Calculated properties

Compound	Space group	Case	Method	Calculated band gap [eV]	measured
Ga2AlN3	P3m1	-	B1WC	3.54	Ga2AlN3 (alloy, P63mc): band gap = 4.09 eV (film, photoluminescence peak)
tetragonal Mo5NbTi2	I4/mmm, tetragonal	-	HSE06	0.00	-
rhombohedral BeHg3S3Te	R3m, rhombohedral	-2.4% strain along the [1-100] axis, no transverse cell relaxation	mBEEF	0.78	-
MnCoNiZn	F-43m	-	HSE06	0.00	-